DFT results

- ZrIrP(100) surface (space group Pnma, no. 62), 16.2 Å thick layer: HISS near-Fermi-level density of states (DOS, window half-width ≈ 0.2 eV) 0.125 states/eV per atom
- MgPb2I6 (space group C2/m), sheet, 1 layer: r2SCAN+D3(BJ) valence band maximum below the vacuum level 6.39 eV
- AuInSn (space group Cm, no. 8), point defect Pb<sub>In</sub> (site 2 of 4), 1 out of 12: TM (remark: doubtful: it includes the strain energy of another functional's geometry) ΔE<sub>sub</sub> 0.45 eV
- Co<sub>8</sub>Mn<sub>3</sub>AlGa<sub>4</sub> (space group Pm-3m, no. 221): HSEsol (remark: doubtful: it includes the strain energy of another functional's geometry) E<sub>mix</sub> (ref. Co<sub>2</sub>MnGa and Co<sub>2</sub>AlGa, both Fm-3m) -6.622 meV atom⁻¹
- GeSi<sub>7</sub> (space group P-4m2, no. 115), point defect v<sub>Ge</sub><sup>0</sup>, 64-atom supercell: PBEsol (remark: doubtful) total magnetization of the cell 0.247 μB, largest atomic spin magnetic moment 0.016 μB
- VWGeSi<sub>3</sub> (space group Amm2, no. 38), point defect Fe<sub>W</sub>, 1 out of 6: HSE06 ΔE<sub>sub</sub> 1.76 eV
- In<sub>5</sub>AsSb<sub>4</sub>(100) surface (space group I-4, no. 82), 20.3 Å thick layer: HSE06 EA 3.55 eV
- La2AgAs2S (space group C2/m): r2SCAN CBM effective mass 0.58 m_e
- Ti<sub>2</sub>Pt<sub>2</sub>InBi (space group Fdd2, no. 43): PBEsol computed largest energy gap near the Fermi level 0.692 eV, computed energy gap between occupied and unoccupied states 0.692 eV
- NaLiTe (space group Pnma), (010) surface, 9.1 Å film: LDA valence band maximum below the vacuum level 4.73 eV
- RbKSe<sub>5</sub> (space group Cm, no. 8), point defect v<sub>Rb</sub><sup>0</sup>, 28-atom supercell: HSE06 (remark: doubtful: a missing or small moment may come from starting with too little spin, or none) computed energy gap between occupied and unoccupied states 0.000 eV
- ZrTiNb<sub>2</sub>N<sub>4</sub>(11-20) surface (space group P3m1, no. 156), 4.5 Å thick layer: r2SCAN+D3(BJ)-ATM near-Fermi-level density of states (DOS, window half-width ≈ 0.2 eV) 0.571 states/eV per atom
- CaNiGe(100) surface (space group P4/nmm, no. 129), 8.3 Å thick layer: LDA (remark: doubtful: it includes the strain energy of another functional's geometry) γ<sub>surf</sub> 1.10 J m-2
- SrScSn (space group P4/nmm, no. 129): PET-OMAD-S (machine-learned potential) Hill shear modulus 22.07 GPa, isotropic Young's modulus in the Voigt–Reuss–Hill (VRH) scheme 56.08 GPa, elastic stiffness c11 68.19 GPa, elastic stiffness c12 24.09 GPa, elastic stiffness c13 29.90 GPa, elastic stiffness c33 62.44 GPa
- Y4Ni3PdSi2 (space group Cm): PET-OMat-S (machine-learned potential) aggregate shear-wave velocity V<sub>S</sub> 2.350 km s⁻¹, Debye temperature from elastic wave velocities 296.7 K
- GaTaO<sub>4</sub> (gallium tantalate) (space group C2/m, no. 12), (110) surface plane, 10.8 Å thick layer: WC EA 3.29 eV
- Hf<sub>3</sub>Cu<sub>2</sub>Zn<sub>3</sub> (space group P-62m, no. 189), point defect Ag<sub>Cu</sub>, 1 out of 6: r2SCAN near-Fermi-level density of states (DOS, window half-width ≈ 0.4 eV) 0.684 states/eV per atom
- Al<sub>5</sub>P<sub>3</sub>Sb<sub>2</sub> (space group Imm2, no. 44): PBEsol ΔH<sub>f</sub> -0.34 eV per atom
- CaMgV4O10 (space group Amm2): HSE06 largest atomic spin magnetic moment 0.781 μB
- Sc2IrCoGa4 (space group Amm2), (010) surface, 10.2 Å film: BLYP near-Fermi-level density of states (DOS, window half-width ≈ 0.2 eV) 0.786 states/eV per atom
- Nb<sub>4</sub>WSi<sub>3</sub>(101) surface (space group I4/mcm, no. 140), 9.0 Å thick layer: r2SCAN nearest-neighbor distance averaged over all atoms 2.580 Å, separation of the film's two opposite outermost atomic planes 7.654 Å, shortest interatomic distance d<sub>min</sub> 2.524 Å
- NaMg<sub>2</sub>AlSe<sub>2</sub>S<sub>2</sub> (space group Fmm2, no. 42): MACE-MPA-0 (machine-learned potential) average volume per atom 25.0 Å³/atom
- BeTl2GeTe4 (space group I-42m), (001) surface, 6.5 Å film: r2SCAN computed min. direct gap 0.516 eV
- Au7GaSn2Sb2 (space group I4/mmm): SOGGA near-Fermi-level density of states (DOS, window half-width ≈ 0.4 eV) 0.447 states/eV per atom
- Rb<sub>2</sub>GeCl<sub>4</sub>Br<sub>2</sub> (space group I4/mmm, no. 139): r2SCAN lattice parameter a 7.233 Å, length of lattice vector c 10.12 Å
- HfMo<sub>2</sub> (space group Fd-3m, no. 227), point defect v<sub>Hf</sub><sup>0</sup>, 24-atom supercell: r2SCAN mean radial shift ⟨Δr⟩ of the defect's first neighbours (negative if inward) -0.006 Å, largest displacement of a host atom 0.008 Å
- Bi2O3 (space group P31c): MACE-MPA-0 (machine-learned potential) average volume per atom 17.1 Å³/atom [expt.: Bi2O3 (P-421c): volume 16.91 Å³/atom (diffraction)]
- MnFe<sub>2</sub>Pd<sub>4</sub>Ni<sub>5</sub> (space group P4/mmm, no. 123), point defect Pt<sub>Ni</sub> (next to 4 Mn and 8 Ni), 10% Pt-doped: PBEsol+DMFT maximum dynamically screened moment of a d shell in the paramagnetic state 3.593 μB, maximum instantaneous local moment of a d shell 3.741 μB
- Mn<sub>2</sub>Pt<sub>6</sub>Ni(001) surface (space group Fmmm, no. 69), 5.8 Å thick layer: r2SCAN (remark: not the ground state) near-Fermi-level density of states (DOS, window half-width ≈ 0.2 eV) 0.914 states/eV per atom, electron spin polarization in an energy window around E<sub>F</sub> -4.36 %, largest atomic spin magnetic moment 4.297 μB
- W2Mo4RuIr (space group Pmmm): TPSS (remark: doubtful: it includes the strain energy of another functional's geometry) ΔH<sub>f</sub> 0.01 eV per atom
- YNi<sub>2</sub>Zn<sub>4</sub>(001) surface (space group P4<sub>2</sub>/mnm, no. 136), 4.0 Å thick layer: PBEsol computed E<sub>g</sub> 0.00 eV
- Ti<sub>3</sub>Ni<sub>3</sub>Ge<sub>2</sub>Si(10-10) surface (space group P-62m, no. 189), 10.7 Å thick layer: HSE12s computed E<sub>g</sub> 0.00 eV